DFT results

[r²SCAN] Ba3Al2C3 [P-62m]: field gradient Vzz at Al = 5.33 10²¹ V/m², asymmetry η of the gradient at Al = 0.00, quadrupole coupling of ²⁷Al = 18.90 MHz
[r²SCAN] KTaO₂F [P3₁21, no. 152]: width of the clear window above the lowest plasmon = 2.93 eV, width of the hyperbolic range of photon energy = 0.00 eV, chroma C* = 64, lightness L* = 72, redness a* = 4, yellowness b* = 64
[Boltzmann equation in r2SCAN] B1 MgO: share of the lattice thermal conductivity that is tunnelling between modes at 300 K by the Boltzmann equation in r2SCAN = 0.00 %, ratio of the best direction's lattice thermal conductivity to the worst's at 300 K by the Boltzmann equation in r2SCAN = 1.00, lattice thermal conductivity in its worst direction at 300 K by the Boltzmann equation in r2SCAN = 58.11 W/(m K), mean width of the phonons, as a share of their frequency, at 300 K by the Boltzmann equation in r2SCAN = 0.70 %, mean lattice thermal conductivity at 300 K by the Boltzmann equation in r2SCAN = 58.11 W/(m K) [experiment: thermal conductivity 60 W/(m K) (295 K)]
[Boltzmann equation in r2SCAN+rVV10] CuCdAlTe₃ [Cm, no. 8]: share of the lattice thermal conductivity that is tunnelling between modes at 300 K by the Boltzmann equation in r2SCAN = 0.97 %, ratio of the best direction's lattice thermal conductivity to the worst's at 300 K by the Boltzmann equation in r2SCAN = 1.28, lattice thermal conductivity in its worst direction at 300 K by the Boltzmann equation in r2SCAN = 4.98 W/(m K), mean width of the phonons, as a share of their frequency, at 300 K by the Boltzmann equation in r2SCAN = 1.45 %, mean lattice thermal conductivity at 300 K by the Boltzmann equation in r2SCAN = 5.53 W/(m K), mean lattice thermal conductivity in r2SCAN with dispersion forces at 300 K in grains of 20 nm = 1.45 W/(m K)
[r2SCAN+rVV10] Li₃InBi₂ [I4̄2d, no. 122]: volume = 25.6 Å³ per atom
[r2SCAN+rVV10] BeSeO₄ [I4̄, no. 82], temperature: 300: lattice thermal conductivity in its best direction at 300 K by the Boltzmann equation in r2SCAN = 20.52 W/(m K), mean lattice thermal conductivity with one isotope of each element at 300 K by the Boltzmann equation in r2SCAN = 19.80 W/(m K), share of the heat-carrying phonons' scattering that is by four-phonon collisions at 300 K by the Boltzmann equation in r2SCAN = 16.3 %, free path beyond which half of the heat is carried at 300 K by the Boltzmann equation in r2SCAN = 41.4 nm, lattice thermal conductivity along a at 300 K by the Boltzmann equation in r2SCAN = 20.52 W/(m K), lattice thermal conductivity along b at 300 K by the Boltzmann equation in r2SCAN = 20.52 W/(m K)
[r²SCAN] BeIn2SnAs2P2 [Fmm2]: calculated band gap = 0.83 eV
[r²SCAN] NpB₄ [P4/mbm, no. 127]: largest atomic moment = 3.31 μB, magnetisation = 0.00 T, size of the spin polarisation at Fermi level = 0.00 %, lead of parallel spins over the best other order = -158 meV per magnetic atom
[r²SCAN] LaNiRuP₂ [I4̄m2, no. 119] (remark: the magnetic order is undecided): largest atomic moment = 0.27 μB, magnetisation = 0.08 T, size of the spin polarisation at Fermi level = 48 %, lead of parallel spins over the best other order = 3 meV per magnetic atom
[r²SCAN] NaCuIn₂Te₄ [I4̄2m, no. 121]: shear modulus = 12 GPa, Young's modulus = 32 GPa
[r²SCAN] Mo₂C₈O₂NCl₄ [Amm2, no. 38]: least plasma energy over polarisations = 0.15 eV, ratio of the second-greatest to the greatest of the three principal plasma energies = 0.31, share of sunlight that a flat surface absorbs = 65 %, transmittance of daylight through a film 10 nm thick = 82 %, plasmonic quality −ε1/ε2 at 633 nm = 0.00, reflectance at 633 nm = 35 %
[r²SCAN] CaAgI3 [R-3]: volume = 36.6 Å³ per atom
[r2SCAN+DMFT at 600 K with a fixed double counting] TiVFe₄Ge₂ [R3̄m, no. 166], double counting: fixed, bands: r2scan, kelvin: 600: resistivity's change with a tenth of the assumed scattering rate = 35 %, paramagnet's electronic thermal conductivity at 600 K by DMFT = 2.6 W/(m K)
[r2SCAN+U] Mg2Ni4SiO8 [I4/mmm]: net moment = 0.00 μB per atom
[HSE06] Ca2CuZn2AsP2 [P63mc]: calculated least direct gap = 1.27 eV
[HSE06] Na₄CdP₂ [Pmn2₁, no. 31]: calculated band gap = 0.66 eV
[r2SCAN+rVV10] DyTa₃Se₆ [P6₃22, no. 182]: energy of formation = -1.23 eV per atom
[r²SCAN] Nd₂MgSnO₆ [P2₁/c, no. 14] (remark: 4f moments left out): net moment = 0.00 μB per atom
[r2SCAN+rVV10] Zr₅Pb₂Te [Cmcm, no. 63]: volume = 22.9 Å³ per atom
[r²SCAN] Ti3BN [Cmcm] (remark: the magnetic order is undecided): net moment = 0.09 μB per atom
[HSE06] half-Heusler ZrPtPb: calculated least direct gap = 2.04 eV
[DD-r2SCANH with spin-orbit coupling] PbNb₂O₆ [P3̄, no. 147]: excess of the least direct gap over the band gap by DD-r2SCANH = 0.22 eV
[r2SCAN0] Mg₂NbO₂F₃ [Pmn2₁, no. 31]: energy of formation = -3.39 eV per atom
[r²SCAN] Pb₁₅Ti₁₆SnO₄₈ [P4mm, no. 99]: volume = 13.3 Å³ per atom
[r2SCAN+U] Ti₂O₂Te [C2, no. 5]: largest atomic moment = 0.81 μB, magnetisation = 0.32 T, size of the spin polarisation at Fermi level = 70 %, lead of parallel spins over the best other order = 8 meV per magnetic atom
[r²SCAN] Ta₂Zn₃Al₁₄Ge [P4/nmm, no. 129]: volume = 15.7 Å³ per atom
[r2SCAN+rVV10] BeF2 [P42/nmc]: net moment = 0.00 μB per atom
[HSE06] Na₄AgAlTe₄ [Pbca, no. 61]: calculated band gap = 2.60 eV
[r²SCAN] Ta3NbMo2C2N4 [Amm2]: bulk modulus = 354 GPa
[r2SCAN+rVV10] CdP [Pbca, no. 61]: volume = 21.2 Å³ per atom
[r²SCAN] AlZr₂S₄ [Fd3̄m, no. 227]: volume = 20.3 Å³ per atom
[the Bethe-Salpeter equation (on r2SCAN's bands, from G0W0's gap)] Sr₉Y₂O₁₂ [P3̄m1, no. 164], gap: G0W0: calculated photon energy of the first bright exciton (counted from G0W0's gap) = 5.27 eV